Computed values

LDA run on monoclinic In₃BN₄ in Cm, No. 8 finished: volume = 12.5 Å³/atom
PBE run on LaMnO3 in Pm-3m finished: lattice constant a = 3.913 Å, density = 6.704 g/cm³, mean distance to the nearest neighbour = 2.118 Å; vs measured: LaMnO3 (Pnma): density = 6.84 g/cm³
CHGNet 0.3.0 (machine-learned potential) run on hexagonal silicon carbide in P6₃/mmc, No. 194, ε_[112̄0] = +1%, uniaxial finished: energy relative to the unstrained cell = 1.050 meV/atom, uniaxial stress, positive in tension = 3.833 GPa
PBE run on tetragonal Sr₂SnTiO₆ in I4/m, No. 87 finished: static dielectric constant = 35.5
r2SCAN+rVV10 run on orthorhombic ZrTi₃Si₈ in C222, No. 21, ε_[100] = +2%, uniaxial finished: density of states within about 0.4 eV of the Fermi level = 0.323 states/eV per atom
PBE run on Fe3AlSi in Pm-3m (remark: doubtful) finished: density of states within about 0.2 eV of the Fermi level = 0.597 states/eV per atom, spin polarisation near the Fermi level = 0.58 %
MACE-MPA-0 (machine-learned potential) run on cubic Ti₆GaPb in Pm3̄, No. 200 finished: volume = 17.4 Å³/atom
r2SCAN run on monoclinic Cu₂InScO₄ in P2/m, No. 10 (remark: doubtful: it includes the strain energy of another functional's geometry) finished: formation energy = -1.97 eV/atom
PBE run on tetragonal GeSiO₄ in P4̄2₁m, No. 113 finished: lowest optical phonon at the zone centre (negative if imaginary) = 189.7 cm⁻¹, mean electronic relative permittivity = 3.944, long-wavelength refractive index (mean over directions) = 1.986, birefringence (extraordinary less ordinary index) = 0.070
PBE run on TiMoCN in P3m1, +0.5% uniaxial strain along [1-100] finished: mean transverse strain = -0.098 %
PBEsol run on paratellurite (tellurium dioxide) (remark: without LO-TO splitting) finished: highest zone-center phonon frequency = 725 cm-1; vs measured: highest zone-centre phonon = 784 cm⁻¹ (alpha-TeO2 tetragonal, single crystal, polarized Raman)
PET-MAD-S 1.6 (machine-learned potential) run on tetragonal Tl₂CdSnTe₄ in I4̄2m, No. 121 finished: formation energy = -0.42 eV/atom